NaLi2F3 (space group Cmc21); r²SCAN; ΔE_f -3.04 eV/atom
YCo3Si2 (space group #74), nonmagnetic calculation; r²SCAN; ΔE_f -0.61 eV/atom
(AsCl3)(AsOCl3) (space group #8); r²SCAN+rVV10; ΔE_f -0.83 eV/atom
Sc3NiCuSi (space group #11), nonmagnetic calculation; r²SCAN; ΔE_f -0.54 eV/atom
HgO (space group #62); GGA-PBE; ΔE_f -0.32 eV/atom; vs experimental value: formation enthalpy = -90.83 kJ/mol, or -0.4707 eV/atom (montroydite (red, orthorhombic), 298.15 K)
PdPtI8 (space group #80); r²SCAN+rVV10; ΔE_f -0.15 eV/atom
TlCoPt3O8 (space group #166); r²SCAN+rVV10; ΔE_f -0.77 eV/atom
Ti2H5 (space group #123); r²SCAN; ΔE_f -0.37 eV/atom
Tm3YO6 (space group R3); GGA-PBE; ΔE_f -3.58 eV/atom
Ca3Fe2O5Br2 (space group Cmmm); r²SCAN+rVV10; ΔE_f -2.42 eV/atom
LiMoN2 (space group R3m); r²SCAN; ΔE_f -0.63 eV/atom; vs experimental value: LiMoN2 (R3): formation enthalpy = -390 kJ/mol (high-temperature calorimetry)
CsCdP (space group #194); r²SCAN; ΔE_f -0.46 eV/atom